Simulation summary

Crystal & Symmetry & Case & experiment & Theory & Computed smallest direct gap [eV] \\
\hline
NaNbS2 & P63/mmc & on the lattice of NaNbSe2 & - & PBE0@PBE & 2.163 \\
K2S & Fm-3m & - & - & GW (G₀W₀@PBE) & 4.416 \\
AlAs & - & +0.8% uniaxial strain along [001] & unstrained AlAs (zincblende, F-43m): smallest direct gap = 3.02 eV (300 K, earlier measurement quoted from literature) & revPBE & 1.692 \\
GaAs & - & - & band gap = 1.4 eV (cubic, 298 K) & PBE0@PBE & 1.919 \\
wurtzite SiGe & - & -2.4% biaxial strain in the (0001) plane, other dimensions held & - & GW (G₀W₀@PBE) & 1.500 \\
InGaAlP3 & P3m1 & - & - & GW (G₀W₀@PBE) & 1.848 \\
antifluorite Li2Se & - & at 6 GPa & - & GW (G₀W₀@PBEsol) & 5.582 \\
Cs2SiF6 & Fm-3m & - & - & HSE06@PBE & 9.491 \\
H2CdO2 & P-3m1 & +2% biaxial strain in the (0001) plane, other dimensions held & - & HSE06@PBE & 3.586 \\
rhombohedral KNbO3 & R3m & +0.5% uniaxial strain along [0001] & - & HSE06@PBE & 4.843 \\
BeTe & F-43m & - & smallest direct gap = 4.1 eV (298 K) & RPBE & 3.927 \\
In3GaAs4 & P-4m2 & on the lattice of In3GaP4 & unstrained In0.75Ga0.25As (alloy, F-43m): band gap = 0.57 eV (12 K, band-to-band photoluminescence peak) & DFT (LDA) & 0.284 \\